Computed values

tetragonal strontium rhodium tin antimonide SrRh₂SnSb (No. 129) by r2SCAN → Vzz(Sr) 1.71 ×10²¹ V/m², (Vxx − Vyy)/Vzz at the Sr site 0.00, Sr NQCC (absolute value) 12.6 MHz, highest NQR transition frequency for Sr 2.10 MHz, Vzz(Sn) -11.0 ×10²¹ V/m², (Vxx − Vyy)/Vzz at the Sn site 0.00
rhombohedral intermetallic YMg₂Au₄Sn (No. 166) by r2SCAN → Vzz(Sn) 7.02 ×10²¹ V/m², (Vxx − Vyy)/Vzz at the Sn site 0.00
monoclinic lithium zirconium sulfide Li₂ZrS₃ (No. 12) by r2SCAN → Vzz(Zr) -0.65 ×10²¹ V/m², (Vxx − Vyy)/Vzz at the Zr site 0.13, Zr NQCC (absolute value) 2.78 MHz, highest NQR transition frequency for Zr 0.832 MHz
PaHCl2 (P63/mmc) by r2SCAN+rVV10 → Vzz(H) -0.51 ×10²¹ V/m², (Vxx − Vyy)/Vzz at the H site 0.00, H NQCC (absolute value) 0.035 MHz, highest NQR transition frequency for H 0.027 MHz, Vzz(Cl) -0.60 ×10²¹ V/m², (Vxx − Vyy)/Vzz at the Cl site 0.00
monoclinic Ba₃PS (No. 11) by r2SCAN+rVV10 → Vzz(P) 1.50 ×10²¹ V/m², (Vxx − Vyy)/Vzz at the P site 0.03, Vzz(S) -0.18 ×10²¹ V/m², (Vxx − Vyy)/Vzz at the S site 0.49, S NQCC (absolute value) 0.300 MHz, highest NQR transition frequency for S 0.156 MHz
triclinic intermetallic Fe₄Ni₇Pd (No. 2) by r2SCAN → Vzz(Pd) 1.49 ×10²¹ V/m², (Vxx − Vyy)/Vzz at the Pd site 0.68, Pd NQCC (absolute value) 23.7 MHz, highest NQR transition frequency for Pd 6.62 MHz
monoclinic C₆O₁₀N₁₀F₂ (No. 14) by r2SCAN+rVV10 → Vzz(F) 29.6 ×10²¹ V/m², (Vxx − Vyy)/Vzz at the F site 0.04
tetragonal intermetallic Ca₂Cu₇Ga (No. 115) by r2SCAN → Vzz(Ca) 1.28 ×10²¹ V/m², (Vxx − Vyy)/Vzz at the Ca site 0.08, Ca NQCC (absolute value) 1.26 MHz, highest NQR transition frequency for Ca 0.270 MHz, Vzz(Ga) -1.96 ×10²¹ V/m², (Vxx − Vyy)/Vzz at the Ga site 0.00
Sc5HfAl6 (Immm) by r2SCAN → Vzz(Hf) -1.04 ×10²¹ V/m², (Vxx − Vyy)/Vzz at the Hf site 0.26, Hf NQCC (absolute value) 84.6 MHz, highest NQR transition frequency for Hf 18.0 MHz
hexagonal intermetallic YAu₃ (No. 194) by r2SCAN → Vzz(Y) -2.41 ×10²¹ V/m², (Vxx − Vyy)/Vzz at the Y site 0.00
TlBa2AcF8 (I-4m2) by r2SCAN → Vzz(Tl) -1.56 ×10²¹ V/m², (Vxx − Vyy)/Vzz at the Tl site 0.00, Vzz(Ac) 5.21 ×10²¹ V/m², (Vxx − Vyy)/Vzz at the Ac site 0.00, Vzz(F) 0.90 ×10²¹ V/m², (Vxx − Vyy)/Vzz at the F site 0.51
ZrVGe (P4/nmm) by r2SCAN → Vzz(Zr) -3.00 ×10²¹ V/m², (Vxx − Vyy)/Vzz at the Zr site 0.00, Zr NQCC (absolute value) 12.8 MHz, highest NQR transition frequency for Zr 3.83 MHz, Vzz(V) 0.01 ×10²¹ V/m², Vzz(Ge) -0.70 ×10²¹ V/m²
hexagonal molybdenum sulfide MoS₂ (No. 194) by r2SCAN+rVV10 → Vzz(Mo) -7.62 ×10²¹ V/m², (Vxx − Vyy)/Vzz at the Mo site 0.00, Mo NQCC (absolute value) 4.05 MHz, highest NQR transition frequency for Mo 1.22 MHz, Vzz(S) -5.65 ×10²¹ V/m², (Vxx − Vyy)/Vzz at the S site 0.00 [experiment: field gradient asymmetry 0.01 (for Mo, by magic-angle-spinning NMR, on a powder), quadrupole coupling 3.61 MHz (for Mo, for ⁹⁵Mo, by magic-angle-spinning NMR, on a powder)]
triclinic ordered Na₀.₅Li₀.₅LaTi₂O₆ (No. 1) by r2SCAN → Vzz(Na) -1.38 ×10²¹ V/m², (Vxx − Vyy)/Vzz at the Na site 0.05, Na NQCC (absolute value) 3.48 MHz, highest NQR transition frequency for Na 1.74 MHz, Vzz(Li) -0.156 ×10²¹ V/m², (Vxx − Vyy)/Vzz at the Li site 0.36
Hf2Rh2In (P4/mbm) by r2SCAN → Vzz(In) 8.36 ×10²¹ V/m², (Vxx − Vyy)/Vzz at the In site 0.00, In NQCC (absolute value) 156 MHz, highest NQR transition frequency for In 26.0 MHz
monoclinic intermetallic Zn₈GaAl₂ (No. 12) by r2SCAN → Vzz(Ga) 0.98 ×10²¹ V/m², (Vxx − Vyy)/Vzz at the Ga site 0.12, Ga NQCC (absolute value) 4.06 MHz, highest NQR transition frequency for Ga 2.03 MHz, Vzz(Al) 0.35 ×10²¹ V/m², (Vxx − Vyy)/Vzz at the Al site 0.44
tetragonal intermetallic V₂MoIn (No. 123) by r2SCAN → Vzz(V) -0.57 ×10²¹ V/m², (Vxx − Vyy)/Vzz at the V site 0.00, V NQCC (absolute value) 0.716 MHz, highest NQR transition frequency for V 0.153 MHz, Vzz(Mo) 10.8 ×10²¹ V/m², (Vxx − Vyy)/Vzz at the Mo site 0.00
hexagonal intermetallic YPd₃Zn₂ (No. 194) by r2SCAN → Vzz(Y) -3.04 ×10²¹ V/m², (Vxx − Vyy)/Vzz at the Y site 0.00, Vzz(Zn) 3.25 ×10²¹ V/m², (Vxx − Vyy)/Vzz at the Zn site 0.00, Zn NQCC (absolute value) 9.59 MHz, highest NQR transition frequency for Zn 2.88 MHz
triclinic C₈H₈N₂O₂S₄Zn (No. 2) by r2SCAN+rVV10 → Vzz(Zn) -6.50 ×10²¹ V/m², (Vxx − Vyy)/Vzz at the Zn site 0.23, Zn NQCC (absolute value) 19.2 MHz, highest NQR transition frequency for Zn 5.69 MHz
trigonal intermetallic Nb₃V₈Al (No. 156) by r2SCAN → Vzz(Al) 0.09 ×10²¹ V/m², (Vxx − Vyy)/Vzz at the Al site 0.00, Al NQCC (absolute value) 0.324 MHz, highest NQR transition frequency for Al 0.097 MHz
orthorhombic intermetallic Mg₄PdGa₂ (No. 65) by r2SCAN → Vzz(Pd) -1.20 ×10²¹ V/m², (Vxx − Vyy)/Vzz at the Pd site 0.52, Pd NQCC (absolute value) 19.2 MHz, highest NQR transition frequency for Pd 5.50 MHz, Vzz(Ga) 2.94 ×10²¹ V/m², (Vxx − Vyy)/Vzz at the Ga site 0.85
Mg8In (I4/mmm) by r2SCAN → Vzz(In) -2.40 ×10²¹ V/m², (Vxx − Vyy)/Vzz at the In site 0.00, In NQCC (absolute value) 44.8 MHz, highest NQR transition frequency for In 7.46 MHz
tetragonal intermetallic LaPdSn₅ (No. 123) by r2SCAN → Vzz(La) 3.34 ×10²¹ V/m², (Vxx − Vyy)/Vzz at the La site 0.00, La NQCC (absolute value) 16.6 MHz, highest NQR transition frequency for La 3.57 MHz, Vzz(Pd) 0.19 ×10²¹ V/m², (Vxx − Vyy)/Vzz at the Pd site 0.00
Eu2MnSi2O7 (P-421m) by r2SCAN+U → Vzz(Eu) -13.0 ×10²¹ V/m², (Vxx − Vyy)/Vzz at the Eu site 0.34, Eu NQCC (absolute value) 284 MHz, highest NQR transition frequency for Eu 83.4 MHz, Vzz(Mn) 3.35 ×10²¹ V/m², (Vxx − Vyy)/Vzz at the Mn site 0.00
monoclinic barium silver oxide Ba₈AgO₂ (No. 15) by r2SCAN+rVV10 → Vzz(Ag) -1.08 ×10²¹ V/m², (Vxx − Vyy)/Vzz at the Ag site 0.66, Vzz(O) -0.58 ×10²¹ V/m², (Vxx − Vyy)/Vzz at the O site 0.91, O NQCC (absolute value) 0.357 MHz, highest NQR transition frequency for O 0.096 MHz
hexagonal barium lanthanum silicide Ba₂La₃Si₇ (No. 189) by r2SCAN → Vzz(Ba) -1.17 ×10²¹ V/m², (Vxx − Vyy)/Vzz at the Ba site 0.00, Ba NQCC (absolute value) 6.66 MHz, highest NQR transition frequency for Ba 3.33 MHz, Vzz(La) -2.01 ×10²¹ V/m², (Vxx − Vyy)/Vzz at the La site 0.43
monoclinic sodium bismuth manganese sulfide Na₃Bi₂MnS₆ (No. 12) by r2SCAN → Vzz(Bi) -4.23 ×10²¹ V/m², (Vxx − Vyy)/Vzz at the Bi site 0.44, Bi NQCC (absolute value) 43.2 MHz, highest NQR transition frequency for Bi 7.08 MHz, Vzz(Mn) 3.14 ×10²¹ V/m², (Vxx − Vyy)/Vzz at the Mn site 0.00
LaCr2C2 (I4/mmm) by r2SCAN → Vzz(La) -18.0 ×10²¹ V/m², (Vxx − Vyy)/Vzz at the La site 0.00, La NQCC (absolute value) 89.6 MHz, highest NQR transition frequency for La 19.2 MHz, Vzz(Cr) 2.96 ×10²¹ V/m², (Vxx − Vyy)/Vzz at the Cr site 0.00
monoclinic La₆P₅Se (No. 12) by r2SCAN+rVV10 → Vzz(Se) -0.08 ×10²¹ V/m², (Vxx − Vyy)/Vzz at the Se site 1
hexagonal calcium magnesium silicide CaMgSi (No. 189) by r2SCAN → Vzz(Ca) 2.39 ×10²¹ V/m², (Vxx − Vyy)/Vzz at the Ca site 0.30, Ca NQCC (absolute value) 2.36 MHz, highest NQR transition frequency for Ca 0.501 MHz, Vzz(Mg) 0.78 ×10²¹ V/m², (Vxx − Vyy)/Vzz at the Mg site 0.77
cubic thallium silver indium fluoride Tl₂AgInF₆ (No. 225) by r2SCAN → Vzz(Tl) 0.00 ×10²¹ V/m², Vzz(Ag) 0.00 ×10²¹ V/m², Vzz(In) 0.00 ×10²¹ V/m², Vzz(F) 8.07 ×10²¹ V/m², (Vxx − Vyy)/Vzz at the F site 0.00
trigonal AcRb₃Sb₂O₆ (No. 164) by r2SCAN → Vzz(Ac) -8.54 ×10²¹ V/m², (Vxx − Vyy)/Vzz at the Ac site 0.00, Vzz(Sb) -30.6 ×10²¹ V/m², (Vxx − Vyy)/Vzz at the Sb site 0.00, Sb NQCC (absolute value) 402 MHz, highest NQR transition frequency for Sb 120 MHz